At the PBE level, tetragonal silicon(IV) sulfide shows a unit cell dimension a of 5.642 Å, a unit-cell edge length c of 8.715 Å, a volumetric mass density of 2.208 g/cc and a mean distance to the closest neighbouring atom of 2.152 Å. Measurements on it find a = 5.42, c = 8.718 Å (X-ray diffraction). Measurements on SiS2 (Ibam) find a density of 2020 kg/m³ (298 K).
At the PBEsol level, Bi4PO4I (space group C2/m, monoclinic) (biaxial ε∥ = -2%, (010) plane) shows a unit cell dimension a of 12.44 Å, a unit-cell edge length b of 3.910 Å, a unit-cell edge length c of 7.990 Å, a volumetric mass density of 9.366 g/cc, a mean distance to the closest neighbouring atom of 2.412 Å and a distance from bismuth to the closest atom in its first coordination shell of 2.208 Å.
According to PBEsol, chalcopyrite CuInSe2 (space group I-42d) has a unit cell dimension a of 5.767 Å, a unit-cell edge length c of 11.61 Å, a volumetric mass density of 5.786 g/cc, a mean distance to the closest neighbouring atom of 2.452 Å, a distance from copper to the closest atom in its first coordination shell of 2.396 Å and a first-shell Cu bond distance (max.) of 2.396 Å. As measured, CuInSe2 (I-42d) has a = 5.789, c = 11.612 Å (chalcopyrite, 298 K) and a density of 5.77 g/cm³ (chalcopyrite).
According to PET-OMAD-S (machine-learned potential), CaLaSn6 (space group P4/mmm, tetragonal) (biaxial ε∥ = +1%, (110) plane) has an energy difference ΔE with respect to the unstrained lattice of 1.414 meV/atom and an average in-plane normal stress (+ tensile, − compressive) of 0.843 GPa.
At the r2SCAN level, wurtzite cadmium monosulfide (space group P6_3mc, hexagonal) shows a volumetric mass density of 4.709 g/cc, a mean distance to the closest neighbouring atom of 2.547 Å, a unit cell dimension a of 4.168 Å, a unit-cell edge length c of 6.774 Å and an average S-site bond length (4 nearest neighbors) of 2.548 Å. As measured, it has a density of 4.826 g/cm³ (hexagonal, single crystal, 298 K) and a = 4.14, c = 6.75 Å (wurtzite).
According to PBE, Li2Fe3TeO8 (space group P6_3mc, hexagonal) (remark: doubtful) has a density of states within about 0.4 eV of the Fermi energy of 0.514 states/eV per atom.
At the PBE level, ordered Ta0.5Nb0.5N (space group Pmm2, orthorhombic) shows a ΔEf of -1.2 eV atom⁻¹.
According to PBEsol, CaCo2Ge2 (space group I4/mmm) (on the lattice of YCo2Ge2) has a mean distance to the closest neighbouring atom of 2.444 Å and an average Ca-site bond length (16 nearest neighbors) of 3.112 Å.
According to PBE+D3(BJ), AgRu3 (space group Pm-3m, cubic) has a bulk modulus K of 249 GPa.
At the PBE0@PBE level, a sheet of SnPt2S2Te3Se shows a calculated minimum direct energy gap of 2.476 eV.
According to PBE+D3(BJ), GeSSe (space group P3m1, trigonal) has a minimum optical phonon frequency ω_min at the Γ point (imaginary modes negative) of 146.4 cm⁻¹.
At the PET-OMAD-S (machine-learned potential) level, AuCuSn2 (space group P-3m1, trigonal) (-3.6% [0001] uniaxial strain) shows a volume of 20 Å³ per atom.
At the r2SCAN level, PbGe7 (space group P3m1, trigonal) shows a density of states within about 0.2 eV of the Fermi energy of 0.122 states/eV per atom.
At the PBE level, CsRbLu2Se4 (space group P-1, triclinic) (C2/m configuration) shows a unit cell dimension a of 4.179 Å, a unit-cell edge length b of 7.240 Å, a unit-cell edge length c of 8.524 Å, a volumetric mass density of 5.935 g/cc and a mean distance to the closest neighbouring atom of 3.011 Å.
According to LDA, LaYAl2O6 (space group R32, rhombohedral) (biaxial ε∥ = -1.5%, (0001) plane) has a calculated band gap of 4.4 eV.
At the PET-OMAD-S (machine-learned potential) level, indium monobismuthide (space group Pmmn, orthorhombic) (-3% biaxial strain in (001), no Poisson relaxation) shows a minimum optical phonon frequency ω_min at the Γ point (imaginary modes negative) of 16.20 cm⁻¹.
According to PBE, HfSnO4 (space group Cmmm, orthorhombic) (biaxial ε∥ = -0.8%, (100) plane) has a first-shell Sn bond distance (max.) of 2.102 Å and a relative change in the (100) interplanar spacing of 0.338 %.
At the revPBE level, lutetium orthoniobate (space group P-4m2, tetragonal) shows a calculated band gap of 1.4 eV.
According to PBE+D3(BJ), TaZr2SnSe3S5 (space group P3m1, trigonal) (lattice parameters set to TaMo2SnSe3S5 values) has a mean distance to the closest neighbouring atom of 2.539 Å and an average Zr-site bond length (6 nearest neighbors) of 2.547 Å.
According to r2SCAN, CoPdSbAs (space group Pmm2, orthorhombic) has a density of states within about 0.2 eV of the Fermi energy of 0.547 states/eV per atom.
According to PBEsol, Rb2MnTe2 (space group Ibam, orthorhombic) (biaxial ε∥ = -0.75%, (001) plane) has a unit cell dimension a of 7.493 Å, a unit-cell edge length b of 14.42 Å, a unit-cell edge length c of 7.015 Å, a volumetric mass density of 4.215 g/cc, a mean distance to the closest neighbouring atom of 3.083 Å and a distance from tellurium to the closest atom in its first coordination shell of 2.717 Å. In experiments on Rb2MnTe2 (Ibam), a = 7.667, b = 14.571, c = 6.996 Å (diffraction, on the paper's own axes).
At the r2SCAN level, hcp Pb (space group P63/mmc) shows a volume of 31 Å³ per atom. Experimentally, it has a volume of 29.31 Å³/atom (diffraction).
At the PET-OMAD-S (machine-learned potential) level, SbInS2Te (space group Imm2, orthorhombic) shows a volume of 32 Å³ per atom.
At the r²SCAN+D3(BJ) level, GaB3N3As (space group Pmm2) (remark: doubtful) shows an electron band mass of 0.63 mₑ.
According to PBEsol, CaBr2 (space group Pnnm) (on the lattice of CaCl2) has a mean distance to the closest neighbouring atom of 2.760 Å and an average Br-site bond length (3 nearest neighbors) of 2.768 Å.
According to r²SCAN+rVV10, SnBiSbTe4 (space group R3m, rhombohedral) has a volume of 32 Å³ per atom.
According to PBEsol, ordered Ga0.4Al0.6As (space group C2, monoclinic) has a volume of 23 Å³ per atom.
At the r2SCAN level, ice VIII (dihydrogen monoxide) (biaxial ε∥ = -0.5%, (001) plane) shows a calculated minimum direct energy gap of 6.213 eV. In the lab, unstrained H2O (ice, P63/mmc) shows an optical gap of 7.4 eV (ultraviolet absorption edge).
At the LDA level, β-cobalt metal (-1.5% [110] uniaxial strain) shows a density of states within about 0.2 eV of the Fermi energy of 1.169 states/eV per atom, an average band velocity magnitude at EF of 3.646 10⁵ m/s, a spin polarisation near the Fermi level of -64.51 %, a maximum local spin moment of 1.603 Bohr magnetons, an energy difference ΔE with respect to the unstrained lattice of 2.978 meV/atom and a σ_uniaxial (tensile > 0) of -5.659 GPa. As measured, Co (cubic close-packed (fcc), nanocrystalline, Fm-3m) has an ordered moment of 1.8 μB (film, 21.6 nm, for Co, 300 K, SQUID magnetometry).
At the PBE level, cubic rhenium(VI) oxide (space group Pm-3m, cubic) shows a unit cell dimension a of 3.775 Å, a volumetric mass density of 7.228 g/cc and a mean distance to the closest neighbouring atom of 1.888 Å. In experiments on ReO3 (Pm-3m), a = 3.748 Å (cubic ReO3 type, X-ray diffraction) and the density is 7.4 g/cm³.
At the PBE+D3 level, ordered In0.8Al0.2N (space group C2/m, monoclinic) (+2% biaxial strain in (001), no Poisson relaxation) (remark: doubtful: the gap is so narrow that the bands may be inverted) shows an electron band mass of 0.08 mₑ.
According to GW (G₀W₀@PBE), ordered AlP0.25As0.75 (space group Pmm2, orthorhombic) (biaxial ε∥ = +3%, (001) plane) has a calculated band gap of 1.7 eV.